Simulation summary

| Formula | Symmetry | Method | Remark | Cell volume per atom [Å3/atom] | expt. |
|---|---|---|---|---|---|
| NbNiSi | Pnma | SevenNet-0 (machine-learned potential) | - | 13.7 | - |
| Sr6Rh2Ag | P-31m | r2SCAN | - | 38.9 | - |
| Cu5Zn2Al | I4/mmm | r2SCAN | - | 12.3 | - |
| Pb4Cd3S3Se4 | Cm | r2SCAN | - | 25.8 | - |
| SiC | Amm2 | Tersoff (force field) | doubtful: it relaxed to a cell whose proportions differ from the given one's by over 8% | 10.4 | SiC (R3m): volume = 10.36 Å³/atom (diffraction) |
| AgCrSnSe4 | Imma | PET-OMat-S (machine-learned potential) | - | 24.4 | - |
| VNi4Al | C2/m | PBEsol | doubtful: it relaxed to a cell whose proportions differ from the given one's by over 8% | 11.1 | - |
| V9W | P21/m | r2SCAN | - | 13.5 | - |
| ZnGaAlO4 | Imma | WC | - | 10.0 | - |
| Zr2Nb2CN3 | R3m | r2SCAN | - | 11.6 | - |
| RuNi4Al5 | C2/m | SevenNet-l3i5 (machine-learned potential) | - | 12.4 | - |
| Sc4Sb3AsO12 | R3m | HSE06 | - | 14.8 | - |
| Mg6PtAg2 | P-3m1 | r2SCAN | - | 18.6 | - |
| KMgSbCl6 | P312 | OFR2 | - | 28.2 | - |
| monoclinic silver carbonate | - | PBEsol | - | 12.3 | volume = 12.57 Å³/atom (diffraction) |
| Ba2CaMgCd2P2As2 | Cm | MS0 | - | 26.4 | - |
| Cu2ZnO4 | Fd-3m | SevenNet-l3i5 (machine-learned potential) | - | 10.6 | - |
| MnAl5 | P-62m | r2SCAN | - | 14.0 | - |
| ZrTa2NbN4 | P-6m2 | SevenNet-l3i5 (machine-learned potential) | - | 11.1 | - |
| Nb2VGe6 | C222 | HSE06 | - | 15.4 | - |
| MnPb2 | I4/mcm | MACE-MPA-0 (machine-learned potential) | not the ground state | 24.5 | - |
| Mg6Pd2AlGa | Pmm2 | PBEsol | - | 18.9 | - |
| Fe3Pt5Ni2 | P2/m | PBEsol | - | 13.2 | - |
| BaSrCaRuO6 | F-43m | HSE06 | not the ground state | 14.1 | - |
| Cd2AgInS4 | Cm | PBEsol | - | 24.4 | - |
| Ag4Al3 | C2/m | PBEsol | - | 16.1 | - |
| Sc3InSi4O14 | R-3m | rSCAN | - | 9.2 | - |
| Co3GaAl2 | P4/mmm | PBEsol | - | 11.3 | - |
| ZrRuPdGa | I-4m2 | PET-OMat-S (machine-learned potential) | - | 16.1 | - |
| Tl3InCu2Cl4Br4 | Amm2 | PBEsol | - | 25.6 | - |
| W2Ga2Al7 | C2/m | PET-OMat-S (machine-learned potential) | - | 16.3 | - |
| Mo2TaNbAs6 | Cm | MACE-MPA-0 (machine-learned potential) | - | 18.3 | - |